Simulation summary

When PaNiP (I41md) is calculated with r²SCAN, the net magnetic moment μ is 0.00 Bohr magnetons per atom.
When Ba4MgO5 (I4/m) is calculated with r²SCAN+U, the calculated E$_{g}$ is 2.66 eV.
When LuRh$_{2}$Ge$_{2}$ (I4/mmm) is calculated with r²SCAN, the formation energy is -0.88 eV atom⁻¹.
We ran HSE06 on Ag5I4Br (Immm) and found that its calculated E$_{g}$ is 1.87 eV.
When Be2SiO4 (R-3) is measured, the band gap is 8.5 eV (single crystal, 300 K, estimate from VUV reflection and luminescence excitation spectra). We ran HSE06 on Be2SiO4 (Imma) and found that its calculated min. direct gap is 8.74 eV.
When W2TeSeS2 (Pmn21, No. 31) is calculated with r²SCAN, the formation energy is -0.59 eV atom⁻¹.
When Pb3SnO2F4 (P21/m) is calculated with PBE, the net magnetic moment μ is 0.00 Bohr magnetons per atom.
When FeAsO4 (I41md) is calculated with r²SCAN+U, the net magnetic moment μ is 0.00 Bohr magnetons per atom.
We ran PBE on Mg$_{3}$Ni$_{2}$Sb (Fmm2) and found that its occupied Ni d-band width (central 80% of states) is 1.89 eV.
We ran r²SCAN on Li2MgSiO4 (P2/m) and found that its crystallographic density D$_{x}$ is 3.33 g/cm³, its signed distance to the hull of all other phases (positive above) is 161 meV/atom and its cohesive energy is 5.26 eV atom⁻¹.
When Zr2Br3Cl (Pm) is calculated with r²SCAN+rVV10, the crystallographic density D$_{x}$ is 5.26 g/cm³, the signed distance to the hull of all other phases (positive above) is 5 meV/atom and the cohesive energy is 4.59 eV atom⁻¹.
We ran r²SCAN on TbS$_{2}$ (P2$_{1}$/c) and found that its mean atomic volume is 20.3 Å³ per atom.
We ran r²SCAN on Li2GaAlTe4 (I-4) and found that its formation energy is -0.80 eV atom⁻¹.
When NaScPb (F$\bar{4}$3m) is calculated with HSE06, the calculated E$_{g}$ is 1.08 eV.
When La3S4 (I-43d) is measured, the volume is 23.52 Å³/atom (diffraction). When La$_{3}$S$_{4}$ (I$\bar{4}$3d) is calculated with PBEsol, the mean atomic volume is 22.8 Å³ per atom.
We ran r²SCAN on Li$_{8}$V$_{2}$O$_{9}$ (P$\bar{1}$) and found that its net magnetic moment μ is 0.00 Bohr magnetons per atom.
When La4Pd5Bi4 (P-43m) is calculated with r²SCAN, the net magnetic moment μ is 0.00 Bohr magnetons per atom.
We ran r²SCAN+rVV10 on CrVO$_{3}$ (R3c) and found that its maximum local magnetic moment is 2.29 μB.
When Ba$_{2}$CaWO$_{6}$ (Fm$\bar{3}$m) is calculated with r²SCAN+U, the net magnetic moment μ is 0.00 Bohr magnetons per atom.
We ran PBE on Mo2ReB3 (Cmcm) and found that its net magnetic moment μ is 0.00 Bohr magnetons per atom.
We ran r²SCAN on La$_{4}$CuMn$_{3}$O$_{12}$ (P$\bar{1}$) and found that its maximum local magnetic moment is 3.24 μB, its μ_0M_s is 0.49 T, its magnitude of the spin polarization at the Fermi level is 100 % and its energy gain of the FM state over the most stable alternative spin configuration is -31 meV per magnetic atom.
When Pd$_{2}$MnSn (P4/mmm) is calculated with PBE, the formation energy is -0.29 eV atom⁻¹.
When RuNb$_{3}$Se$_{6}$ (P6$_{3}$22) is calculated with LDA, the crystallographic density D$_{x}$ is 7.64 g/cm³ and the D(E$_{F}$) is 0.55 per eV per atom.
Experiment gives KSb (P21/c) a volume of 37.39 Å³/atom (diffraction). We ran HSEsol on KSb (C2221) and found that its mean atomic volume is 39.2 Å³ per atom.